Simulation summary

AuInS<sub>2</sub>, atomically thin sheet, on the lattice of AuInSe2 | DFT-HSE06 | computed band gap 0.00 eV
matlockite-type bismuthyl chloride | DFT (LDA) | computed band gap 2.48 eV; vs experiment: band gap = 3.2 eV (approximate value)
BaYMn<sub>2</sub>O<sub>5</sub> (P4/mmm, tetragonal), +1.2% uniaxial strain along [001] | DFT-PBEsol (remark: not the ground state) | computed band gap 0.00 eV
3C-SiC (F-43m), -1% biaxial strain in the (001) plane | MS2 | computed band gap 1.57 eV; vs experiment: unstrained SiC (cubic 3C zincblende, F-43m): band gap = 2.4 eV
ordered Mn<sub>3</sub>Sn<sub>0.5</sub>Ge<sub>0.5</sub> (P4/mmm, tetragonal), +1.5% uniaxial strain along [100] | DFT-PBE (remark: not the ground state) | computed band gap 0.00 eV
SiGe (Imm2), -1.6% uniaxial strain along [100] | GFN1-xTB (tight binding) | computed band gap 0.20 eV; vs experiment: Si0.5Ge0.5 (alloy, amorphous): optical gap = 1.45 eV (film, hydrogenated a-Si,Ge:H, about 50 at.% Ge, glow discharge, Tauc plot)
ordered Ge<sub>2.5</sub>Si<sub>0.5</sub>N<sub>4</sub> (Pm, monoclinic) | GLLB-SC | computed band gap 4.16 eV
cubic barium titanium oxide (Pm-3m, cubic), +1.6% biaxial strain in the (001) plane | DFT-r2SCAN | computed band gap 2.07 eV; vs experiment: unstrained BaTiO3 (Pm-3m): band gap = 3.41 eV (thermal gap from high-temperature equilibrium conductivity (above 600 C), conductivity minimum vs PO2)
rock-salt NaBr (Fm-3m), -3.6% biaxial strain in the (001) plane | GW (G0W0@PBE) | computed band gap 6.90 eV; vs experiment: unstrained NaBr (NaCl structure, Fm-3m): band gap = 7.5 eV
ZrSSe (P3m1, trigonal) | GW (G0W0@PBE) | computed band gap 1.06 eV; vs experiment: ZrSSe (P-3m1): band gap = 1.46 eV (single crystal, n-type, approximate)
ruthenium monosilicide (P2<sub>1</sub>3, cubic), on the lattice of CoSi | DFT-PBEsol | computed band gap 0.20 eV
CuZnO2 (R3m) | DFT-PBE | computed band gap 0.00 eV
ordered PbS<sub>0.25</sub>Se<sub>0.75</sub> (Pmm2, orthorhombic), started as Pmm2 | rev-vdW-DF2 | computed band gap 0.32 eV
ordered SnGe<sub>1.5</sub>Si<sub>0.5</sub>N<sub>4</sub> (C2/m, monoclinic) | HSE06@PBE | computed band gap 2.12 eV
ordered Ge<sub>0.5</sub>SiSn<sub>0.5</sub>C (Imm2, orthorhombic) | PBEsol+D3 | computed band gap 0.00 eV
B<sub>2</sub>NP (P-6m2, hexagonal) | GFN1-xTB (tight binding) (remark: doubtful: it relaxed to a cell whose proportions differ from the given one's by over 8%) | computed band gap 0.73 eV
Cd<sub>2</sub>BiCl (R3m, rhombohedral) | DFT-r2SCAN | computed band gap 0.00 eV
Fe2PtPd3Ni2 (Amm2), on the lattice of Fe2CoPd3Ni2 | DFT-PBE | computed band gap 0.00 eV
cubic BaZrO3 (Pm-3m), +2% biaxial strain in the (110) plane, other dimensions held | PBE0 | computed band gap 5.26 eV; vs experiment: unstrained BaZrO3 (Pm-3m): band gap = 5.02 eV (powder, diffuse reflectance)
WSeTe (P-6m2, hexagonal) | DFT-PBEsol | computed band gap 0.57 eV
NiCu<sub>7</sub> (C2/m, monoclinic) | DFT (LDA) | computed band gap 0.00 eV
tetragonal lead titanium oxide, at 8 GPa | WC | computed band gap 1.61 eV
CuPt-ordered InGaSb2 (R3m), +2% biaxial strain in the (0001) plane | DFT (LDA) | computed band gap 0.00 eV; vs experiment: unstrained Ga0.5In0.5Sb (alloy, F-43m): band gap = 0.43 eV
C (Fd-3m), +2% biaxial strain in the (001) plane, other dimensions held | HSE06@PBE | computed band gap 4.64 eV; vs experiment: unstrained C (diamond, Fd-3m): band gap = 5.3 eV (298 K)
InGa<sub>5</sub>P<sub>6</sub> (Cm, monoclinic) | PBE+rVV10L | computed band gap 1.08 eV
zirconium(IV) molybdate, atomically thin sheet, +3.2% uniaxial strain in its plane, at right angles to a shortest lattice vector | HSEsol | computed band gap 4.66 eV
ordered PbHf<sub>0.5</sub>Ti<sub>0.5</sub>O<sub>3</sub> (P4/mmm, tetragonal) | RPBE | computed band gap 2.34 eV
TiPBr (P3m1, trigonal), -1% biaxial strain in the (0001) plane | DFT-HSE06 | computed band gap 1.70 eV
ordered Sn<sub>0.375</sub>Ge<sub>0.625</sub> (P3m1, trigonal) | RPBE | computed band gap 0.00 eV
TaNbO<sub>5</sub> (C2/m, monoclinic), C2/m order with 100% unlike pairs | HSE06@PBE | computed band gap 4.54 eV
RbLaOSe (Pmm2) | DFT-PBEsol | computed band gap 1.09 eV
KLaTi<sub>2</sub>O<sub>6</sub> (I-42m, tetragonal) | DFT-PBE | computed band gap 1.91 eV